First-principles data

Sn5ZnSe6 in R3 by HSE06@PBE → calculated VBM–CBM gap 0.56 eV
ScAlN2 in R-3m by r²SCAN+D3(BJ) → V/N 9.7 Å3/atom
ScBN2 in P4/mmm, No. 123 by PET-MAD-S 1.6 (machine-learned potential) → lowest optical-branch frequency at the BZ center (negative for an imaginary mode) -723.5 cm^-1
VNbS4 in Cmmm by DFT (PBEsol) → a 8.217 Å, b 8.279 Å, lattice parameter c 3.216 Å, crystallographic density Dx 4.131 g/cm^3, avg. NN distance rNN 2.331 Å, distance from niobium to the closest atom in its first coordination shell 2.399 Å
Mg4Se3Te in Cm by DFT (PBEsol) (remark: doubtful) → hole conductivity effective mass (directional harmonic mean) 0.557 m₀
AlB3N4 in Pmm2, No. 25, at 2 GPa by GLLB-SC → calculated direct gap Eg,dir 5.548 eV
Tl2MnGeTe4 in I-42m, No. 121 by DFT (PBE) → maximum atom-resolved spin moment 3.970 Bohr magnetons
Te-I by DFT-LDA (remark: doubtful) → C44 51.06 GPa, Poisson's ratio νH in the Hill approximation 0.238, aggregate compressional wave velocity VP 3.345 km/s, aggregate shear-wave velocity VS 1.962 km/s, elastic-constant Debye temperature TD 206.2 K [experimental value: C44 = 31.2 GPa (trigonal, single crystal, constant electric field), Poisson's ratio = 0.33 (hexagonal), longitudinal speed of sound = 2610 m/s, transverse speed of sound = 1.41 km/s (polycrystal, 98% dense, ultrasonic pulse-echo), Debye temperature = 152 K (calorimetric, handbook value)]
lead tin titanium oxide Pb2SnTiO6 in P4/mmm, No. 123 by DFT (PBE) (remark: doubtful) → hole conductivity effective mass (directional harmonic mean) 0.528 m₀
W3MoS7Te, 2D form, +1.2% equibiaxial in-plane strain by GFN1-xTB (tight binding) → me* 0.50 m₀
NaTiNCl in R3m, No. 160 by PET-OMat-S (machine-learned potential) → polycrystalline shear modulus in the Voigt-Reuss-Hill approximation 37.63 GPa, Young's modulus (Voigt–Reuss–Hill average) 95.32 GPa, C11 146.5 GPa, C12 52.21 GPa, C13 26.19 GPa, C33 118.9 GPa
Co-Au-In compound Co2Au3In3 in P3m1, No. 156, [0001] axis strained uniaxially by -1.5% by DFT-LDA → density of states N(E) averaged over approximately EF ± 0.2 eV 0.515 states/eV per atom, spin polarisation of the electronic states near the Fermi level -22.98 %, maximum atom-resolved spin moment 1.577 Bohr magnetons, longitudinal stress in uniaxial tension (+) or compression (−) -0.525 GPa
zirconium selenide ZrSe2, 2D form, +1.2% uniaxial strain along the shortest lattice vector by DFT (PBEsol) (remark: without LO-TO splitting) → highest-frequency Γ mode without LO–TO splitting 254 cm^-1
AlN in Fm-3m, +2.4% shear strain between [001] and [110] by PBE+D3(BJ) → calculated VBM–CBM gap 4.29 eV [experimental value: unstrained AlN (adamantine, P63mc): band gap = 6.2 eV (300 K)]
Cu-Ga-Al compound CuGaAl in F-43m, No. 216 by DFT (PBEsol) → V/N 15.7 Å3/atom
sodium samarium sulfide NaSmS2 in P4/mmm, No. 123, -2.4% biaxial strain parallel to (001), zero out-of-plane strain by PET-OMat-S (machine-learned potential) → E_strained − E_unstrained 11.63 meV per atom, mean in-plane stress σ∥ (positive = tensile) -3.618 GPa
PbGeO3 in Cm, -1% uniaxial strain along [100] by DFT-LDA → a 13.47 Å, b 2.966 Å, lattice parameter c 7.236 Å, crystallographic density Dx 7.679 g/cm^3, avg. NN distance rNN 1.908 Å, distance from oxygen to the closest atom in its first coordination shell 1.736 Å [experimental value: unstrained PbGeO3 (phase not stated): density = 6.54 g/cm³ (single crystal)]
ScGaN2 in P4/mmm by DFT (PBE) → bulk modulus B0 190 GPa
Li2TaNbO6 in R-3, -0.8% biaxial strain in the (0001) plane by DFT (PBEsol) → calculated VBM–CBM gap 2.88 eV
hcp Mg in P63/mmc, No. 194, biaxially strained by -1.5% in the (10-10) plane by r2SCAN meta-GGA → V/N 21.9 Å3/atom [experimental value: unstrained Mg (P63/mmc): volume = 23.79 Å³/atom (diffraction)]
molybdenum tungsten oxide MoWO6 in Amm2, No. 38, biaxially strained by -0.8% in the (001) plane by r2SCAN meta-GGA (remark: doubtful: the result may have an error that comes from the set-up or the analysis) → me* 0.47 m₀
orthorhombic PtSi by LDA (VWN) → density of states N(E) averaged over approximately EF ± 0.2 eV 0.224 states/eV per atom
layered LiTiO2, [1-100] axis strained uniaxially by +0.8% by PET-MAD-S 1.6 (machine-learned potential) → E_strained − E_unstrained 0.374 meV per atom, longitudinal stress in uniaxial tension (+) or compression (−) 1.666 GPa
lithium copper oxide LiCuO2 in C2/m, No. 12, at 2.5 GPa by PET-OMAD-S+D3(BJ) (machine-learned potential) → V/N 8.6 Å3/atom